Calculated properties

## tetragonal LaMg2InGe (I4mm)
r2SCAN results
DOS at the Fermi level: 0.42 per eV per atom

## hexagonal ScZrPt4Ga2 (P-6m2)
r2SCAN results
ħω_p: 4.45 eV
root mean square (RMS) electron velocity on the Fermi surface: 5.20 ×10⁵ m/s
ρ·λ: 14.3 ×10⁻¹⁶ Ω m²
lowest plasma frequency ωp: 2.94 eV
maximum plasma frequency: 5.04 eV
resistivity × MFP along the best axis: 11.2 ×10⁻¹⁶ Ω m²

## triclinic RbAu(SO4)2 (P-1)
r2SCAN results
elastic stiffness constant C44: 11.6 GPa
elastic stiffness constant C55: 17.2 GPa
elastic stiffness constant C66: 8.8 GPa
elastic stiffness constant C14: -0.1 GPa
elastic stiffness constant C15: -3.4 GPa
elastic stiffness constant C16: 1.0 GPa

## rhombohedral Na3Mn3CrS8 (R-3m)
r2SCAN results
principal component of the electric field gradient at the sodium site: -0.65 ×10²¹ V/m²
electric field gradient asymmetry η at the sodium nucleus: 0.02
Na quadrupolar coupling constant CQ (absolute value): 1.64 MHz
maximum sodium nuclear quadrupole resonance (NQR) frequency: 0.820 MHz
principal component of the electric field gradient at the manganese site: -0.82 ×10²¹ V/m²
electric field gradient asymmetry η at the manganese nucleus: 0.92

## monoclinic La6Rh2Sn (C2/m)
r2SCAN results
principal component of the electric field gradient at the rhodium site: 17.4 ×10²¹ V/m²
electric field gradient asymmetry η at the rhodium nucleus: 0.35
principal component of the electric field gradient at the tin site: -4.22 ×10²¹ V/m²
electric field gradient asymmetry η at the tin nucleus: 0.49

## cubic Y4AsS3 (Pm-3m)
r2SCAN results
ε2^inter(0.5 eV): 25
ε2^inter(0.75 eV): 4.6
ε2^inter(1 eV): 2.3
ε2^inter(1.25 eV): 1.5
ε2^inter(1.5 eV): 1.2
ε2^inter(2 eV): 1.0

## monoclinic C9H6OS (Pc)
r2SCAN+rVV10 results
V/N: 10 Å³/atom
lab value: volume 10.99 Å³/atom (293 K, diffraction)

## trigonal C7H8MnO7 (P3_221)
r2SCAN+rVV10 results
ΔHf: -0.8 eV/atom